DFT results

According to PET-OMAD-S (machine-learned potential), alpha-Sn (remark: without LO-TO splitting) has a highest phonon wavenumber at q = 0 (without LO–TO splitting) of 183 1/cm. Measurements on Sn (alpha-Sn, diamond structure, Fd-3m) find a highest zone-centre phonon of 197 cm⁻¹ (film, Raman spectroscopy).